Computed values

At the AM05 level, AlZr$_{3}$ [Pm$\bar{3}$m] shows a DOS near E$_{F}$ (about ±0.2 eV) of 0.692 states/eV per atom.
According to PBE, LaCsSi$_{4}$ [Pmmm] has a DOS near E$_{F}$ (about ±0.2 eV) of 0.310 states/eV per atom.
At the PET-OMat-S (machine-learned potential) level, Sn$_{2}$CuAu [Pmma] shows an isotropic shear modulus μ (Hill approximation) of 22.34 GPa and a VRH Young's modulus of 60.73 GPa.
As measured, unstrained GaCuO2 (R-3m) has a density of 6.034 g/cm³ (X-ray). At the rev-vdW-DF2 level, GaCuO$_{2}$ [Cmc2$_{1}$] (+0.75% biaxial strain parallel to (001)) shows an a of 3.249 angstrom, a b lattice parameter of 5.629 angstrom, a c lattice constant of 10.63 angstrom, a mass density of 5.649 g/cc, an average nearest-neighbour interatomic distance of 1.911 angstrom and a minimum distance from O to its nearest neighbors of 1.838 angstrom.
At the optB88-vdW level, HfWSTe$_{3}$ [P3m1] shows a calculated electronic band gap of 0.00 eV.
As measured, PbSnO3 (Fd-3m) has a band gap of 2.8 eV (powder, UV-vis diffuse reflectance). According to GLLB-SC, cubic perovskite PbSnO3 [Pm-3m] has a calculated electronic band gap of 3.18 eV.
At the RPBE level, Mn$_{2}$Sc$_{2}$N$_{3}$Cl$_{3}$ [P$\bar{6}$m2] shows a net spin moment of 0.69 μ_B/atom.
According to PBEsol, TiMg$_{4}$SiO$_{8}$ [F$\bar{4}$3m] has a calculated direct gap E$_{g}$,dir of 4.650 eV.
According to PBE, NiPt$_{3}$Ge$_{2}$Si$_{2}$ [Pm] (uniaxial [010] strain of +3.6%) has a longest Ni–X distance (X = first-shell neighbor) of 2.985 angstrom and a strain averaged over the two transverse directions of -1.234 %.
According to EAM (force field), Cu$_{6}$MoZr [Pmm2] has a bulk modulus B$_{0}$ of 97 GPa.
Measurements on unstrained HfCs2I6 (Fm-3m) find a volume of 43.46 Å³/atom (diffraction). At the PBE level, vacancy-ordered double perovskite HfCs$_{2}$I$_{6}$ (+3% biaxial strain parallel to (110)) shows a cell volume per atom of 50.9 Å³/atom.
At the LDA level, Ni$_{2}$Pt$_{2}$GeSi$_{3}$ [P4mm] (under biaxial strain of +2% in the (001) plane, other dimensions fixed) shows a DOS near E$_{F}$ (about ±0.2 eV) of 0.288 states/eV per atom.
At the vdW-DF level, NbWMo2S8 [Imm2] (-0.5% biaxial strain in the (010) plane) shows a calculated electronic band gap of 0.00 eV.
In the lab, NiYSb (F-43m) shows a = 6.312 Å (diffraction). According to PBE, NiYSb [F$\bar{4}$3m] has a mass density of 6.945 g/cc, an average nearest-neighbour interatomic distance of 2.755 angstrom, an a of 6.363 angstrom and an average Y-site bond length (4 nearest neighbors) of 2.755 angstrom.
According to PBEsol, AlGa$_{2}$PAs$_{2}$ [C2] (under biaxial strain of +2.25% in the (001) plane, other dimensions fixed) has a hole conductivity effective mass (directional harmonic mean) of 0.139 m_0, an energy difference ΔE with respect to the unstrained lattice of 10.80 meV/atom and an average in-plane stress (tensile positive) of 3.474 GPa.
At the PET-OMat-S (machine-learned potential) level, TaCa$_{3}$O$_{4}$ [Pm$\bar{3}$m] shows a bulk modulus B$_{0}$ of 121 GPa.
Experimentally, PtK2C2 (P-3m1) has a highest zone-centre phonon of 1840 cm⁻¹ (powder, Raman). According to optB88-vdW, PtK$_{2}$C$_{2}$ [P$\bar{3}$m1] (remark: without LO-TO splitting) has a maximum zone-center phonon frequency (no LO-TO splitting) of 1803 1/cm.
According to AM05, cubic perovskite BaRuO3 [Pm-3m] (remark: doubtful) has an isotropic aggregate V$_{P}$ of 6.298 km s⁻¹, a S-wave velocity of the polycrystalline material of 3.498 km s⁻¹ and a Debye temperature (elastic) of 497.4 K.
At the SevenNet-l3i5 (machine-learned potential) level, B1-MoN (remark: doubtful: the cell is unstable against strain in DFT) shows an elastic modulus C$_{11}$ of 504.3 GPa, an elastic modulus C$_{12}$ of 246.1 GPa and an elastic modulus C$_{44}$ of -84.87 GPa.
At the PBE0@PBE level, Ta$_{2}$LiRbO$_{6}$ [R32] (at p = 5 GPa) shows a calculated electronic band gap of 4.94 eV.
According to PBEsol, Zr$_{2}$SiC$_{3}$ [Cm] has a calculated electronic band gap of 0.00 eV.
According to PET-OMAD-S (machine-learned potential), Mo$_{2}$WNi [Cmm2] has a cell volume per atom of 14.2 Å³/atom.
According to PBEsol, CsRb3H4 [Pm-3m] (+0.75% uniaxial strain along [110]) has a cell volume per atom of 27.5 Å³/atom.
As measured, unstrained PdCu (Pm-3m) has a volume of 13.34 Å³/atom (diffraction). At the SevenNet-0 (machine-learned potential) level, β-PdCu (-2% biaxial strain parallel to (001)) shows a cell volume per atom of 13.8 Å³/atom.
At the PBEsol level, AlScGaInSe$_{6}$ [R3] shows a ΔE$_{f}$ of -0.81 eV atom⁻¹.
At the PBEsol level, Al$_{2}$Ga$_{5}$PAs$_{6}$ [R3m] shows a cell volume per atom of 22.4 Å³/atom.
At the PBE level, D022 Pd$_{3}$V [I4/mmm] (-2.4% biaxial strain parallel to (001)) shows a net spin moment of 0.11 μ_B/atom.
According to PBE+D3(BJ), SnTiS$_{4}$ [P$\bar{3}$m1] (-1.6% biaxial strain parallel to (0001)) (remark: without LO-TO splitting) has a maximum zone-center phonon frequency (no LO-TO splitting) of 384 1/cm.
Experiment gives Sb2O5 (C2/c) a formation enthalpy of -1.439 eV/atom (298 K, Barin thermochemical tables). At the PBE level, Sb$_{2}$O$_{5}$ [Cmmm] (remark: doubtful: it includes the strain energy of another functional's geometry) shows a ΔE$_{f}$ of -1.06 eV atom⁻¹.
According to PBE, Zr2GeSiO8 [Pmmm] has a calculated electronic band gap of 1.34 eV.
According to HSE06@PBE, Nb$_{4}$Pb$_{3}$Ca$_{3}$S$_{16}$ [C2/m] has a calculated direct gap E$_{g}$,dir of 2.569 eV.
According to PBEsol, Fe2Co5Ni [P4/mmm] has a net spin moment of 1.67 μ_B/atom.